Crystal  Space group  Functional  Result  measured
monoclinic Al4TiO8  C2/m, #12  r²SCAN  volume 10.2 Å³/atom  -
stannite Cu2BeSnS4  -  r²SCAN  net moment 0.00 μB/atom  -
tetragonal Tl2HgSnSe4  I-42m, #121  HSE  calculated band gap 1.26 eV  band gap = 1.26 eV
hexagonal BaGa(BO3)F2  P63/m, #176  derived from r2SCAN and from the RPA on formation and cohesion (on r2SCAN's orbitals)  excess of the RPA's formation energy over the functional's -0.003 eV per atom  -